Calculated properties

Task: estimate the HSE06 result for Sr4V4O11 (C2).
Answer: calculated band gap 2.6 eV

Task: estimate the HSE06 result for DyMg4O(BO3)3 (Cm) (remark: 4f levels left out).
Answer: calculated band gap 6.0 eV

Task: estimate the HSE06 result for CaZrV2O8 (I-4m2).
Answer: calculated least direct gap 3.98 eV and calculated band gap with spin-orbit coupling 3.98 eV

Task: estimate the r2SCAN result for the (311) surface of zinc-blende GeSi (F-43m) (remark: may be polar).
Answer: surface energy 1.5 J/m²

Q: What does r²SCAN, for its lowest face give for Ti2PtN (Cmcm)?
A: The surface energy is 1.80 J/m² and the work function is 4.05 eV.

Q: What does r2SCAN give for Ni32Si32F (Cm) (spin-paired calculation)?
A: The volume is 12 Å³ per atom.

Task: estimate the r²SCAN, against HSE06's band edges result for a nitrogen dopant on an oxygen site in Ga2Ti2O7 (P2_1/c).
Answer: defect's donor level, below the conduction-band bottom 2.64 eV, depth of N's deepest level 2.47 eV and defect's acceptor level, above the valence-band top 2.56 eV

Task: estimate the r²SCAN+rVV10 result for Mn3FeGe2 (Amm2).
Answer: largest atomic moment 3.57 μB, magnetisation 0.00 T, size of the spin polarisation at Fermi level 0.00 % and lead of parallel spins over the best other order -27 meV per magnetic atom

Q: What does r²SCAN+rVV10 give for colquiriite-type LiCaGaF6?
A: The volume is 12 Å³ per atom.

Task: estimate the PBEsol+U+V result for Ca(VO)2(PO4)2 (Fdd2) (element: V).
Answer: mean U by linear response 6.54 eV, mean V to the ligands by linear response 1.33 eV and d share of the valence-band top by PBEsol+U+V 6 %

Task: estimate the r²SCAN+rVV10 result for the (102) surface of HfTiO4 (P21212).
Answer: ionization energy 7.8 eV

Q: What does r²SCAN+rVV10 give for AgIn7Te4Se16 (I-4)?
A: The magnetic moment is 0.1 μB per atom.

Q: What does r2SCAN give for PrThRh2 (Amm2)?
A: The formation energy is -0.8 eV per atom.

Task: estimate the HSE06 result for RbScHBP2O9 (P-1).
Answer: calculated least direct gap 7.08 eV

Task: estimate the HSE06 result for Ag8Cd4PdGe3Te12Se4 (Cm).
Answer: calculated band gap 0.0 eV

Task: estimate the r2SCAN result for interstitial Be in ScRhAl5 (P4/mmm).
Answer: binding energy of one added Be atom -1.11 eV, volume that one added Be atom takes up 0.6 Å³ and change of the cell's net moment with one Be atom added 0.00 μB

Task: estimate the the study of doping limits (r²SCAN, against HSE06's band edges) result for chalcopyrite LiInTe2 (I-42d).
Answer: n-type doping limit below the conduction-band bottom 0.32 eV, p-type doping limit above the valence-band top 0.39 eV and higher doping limit 0.39 eV

Task: estimate the r2SCAN result for α-TeO2 (P41212).
Answer: formation energy -1.1 eV per atom
Experiment gives it a formation enthalpy of -77.1 kcal/mol (298 K).

Task: estimate the r²SCAN+rVV10 result for a Co4Pt(20-1) slab (P2_1/m).
Answer: surface energy 2.5 J/m²

Task: estimate the r²SCAN+rVV10 result for a Sc4TaN5(010) slab (Immm).
Answer: surface energy 1.7 J/m²

Task: estimate the r2SCAN result for a MnFe2Sn3(001) slab (Cmmm) (remark: on the MnFe2Sn side of (001), next to Fe and Mn).
Answer: energy of H2O's fragments side by side in r2SCAN -1.56 eV

Task: estimate the r²SCAN+rVV10 result for ThCr2Si2-type SrCo2P2 (remark: the magnetic order is undecided).
Answer: largest atomic moment 0.57 μB, magnetisation 0.16 T, size of the spin polarisation at Fermi level 28 % and lead of parallel spins over the best other order 3 meV per magnetic atom

Task: estimate the r2SCAN result for Ti3NbN2 (Cmcm).
Answer: density 5.80 g/cm³, energy above competing phases 61 meV/atom, cohesive energy 6.35 eV/atom and states at Fermi level 0.42 per eV per atom

Q: What does a hybrid's calculation of manganese's light (HSE06 ΔSCF on r²SCAN+U's structure, scaled to measurement) give for AgZn2GaS4 (I-42m)?
A: The energy of Mn²⁺'s emission is 2.011 eV.

Task: estimate the r2SCAN result for GdMoO5 (P2_1/c).
Answer: formation energy -2.6 eV per atom

Q: What does r2SCAN give for Ca7Ir16NbO48 (C2/m)?
A: The density is 7.78 g/cm³, the energy above competing phases is 62 meV/atom and the cohesive energy is 5.17 eV/atom.

Q: What does r²SCAN+rVV10 give for Zn2SiSe4 (I-42m)?
A: The formation energy is -0.7 eV per atom.

Q: What does PBEsol give for B1 zirconium carbide?
A: The density is 6.74 g/cm³ and the states at Fermi level is 0.15 per eV per atom.
Experimentally, it has a density of 6.56 g/cm³ (fcc).

Q: What does r2SCAN give for Bi3Cd5O12 (P-62m)?
A: The calculated band gap is 0.0 eV.

Task: estimate the r2SCAN result for the (121) surface of AgCdVO4 (Pnma).
Answer: surface energy 0.7 J/m²

Task: estimate the r²SCAN+rVV10 result for a CdIn4Bi4S(10-11) slab (R3m).
Answer: surface energy 0.5 J/m²

Q: What does HSE06 give for chalcopyrite zinc germanium phosphide (I-42d)?
A: The energy of the cheapest swap of two unlike atoms is 1.13 eV.